crystal; symmetry; method; result; expt.
RbLaO2; R-3m; r2SCAN; formation energy -2.8 eV atom⁻¹; -
rhombohedral Zn3ScAlO6; R3m, No. 160; r2SCAN; cell volume per atom 11 Å³/atom; -
cubic ordered Mg0.75Hg0.25; Pm-3m, No. 221; r2SCAN; cell volume per atom 21 Å³/atom; Mg0.75Hg0.25 (R32): volume 21.68 Å³/atom (diffraction)
monoclinic Pb(SCN)2; Pm, No. 6; r2SCAN; formation energy 0.1 eV atom⁻¹; Pb(SCN)2 (C2/c): formation enthalpy 115.06 kJ/mol
rhombohedral Cd2ScAsO6; R-3, No. 148; the learned potential PET-MAD, at its own relaxed structure and not DFT's; "MLIP-relaxed volume 11.09 Å³/atom; E_f (MLIP energies, MLIP-relaxed geometries) -1.990 eV atom⁻¹; machine-learned force field energy above the hull of competing phases at MLFF-optimised geometries 35 meV atom⁻¹"; -
monoclinic CsNb2O6H; Cc, No. 9; a learned potential, harmonic, on a structure that the potential relaxed and DFT didn't; "wavenumber of the lowest-lying q = 0 optical phonon computed with an ML potential (negative for an unstable mode) 44 cm^-1; highest Γ-point phonon frequency without LO-TO splitting (machine-learning potential) 3809 cm^-1; lowest phonon frequency at cell-doubling wavevectors from a machine-learning potential (negative if imaginary) 24 cm^-1; wavenumber of the largest imaginary mode from a machine-learned force field (written as negative, 0 if absent) 0 cm^-1; maximum phonon frequency (machine-learning potential) 3809 cm^-1; mean phonon frequency ⟨ω⟩ (MLIP) 477 cm^-1"; -
Cu2Au2Sn5; R3m; r2SCAN+rVV10; formation energy 0.0 eV atom⁻¹; -
orthorhombic MgOsB4; Cmmm, No. 65; PBE; cell volume per atom 10 Å³/atom; -
triclinic Hg3SnF6; P-1, No. 2; HSE06; theoretical electronic band gap 2.4 eV; -
tetragonal LiTi3Al4; P4/mmm, No. 123; PBEsol; magnetization M 0.0 μ_B/atom; -
monoclinic LiPbPO4; Cc, No. 9; PBEsol; magnetization M 0.0 μ_B/atom; -
LuNi2In; Fm-3m; PBEsol, at 300 K with vibrations; atomic volume at 300 K with phonon contributions (PBEsol) 16.00 Å³/atom; -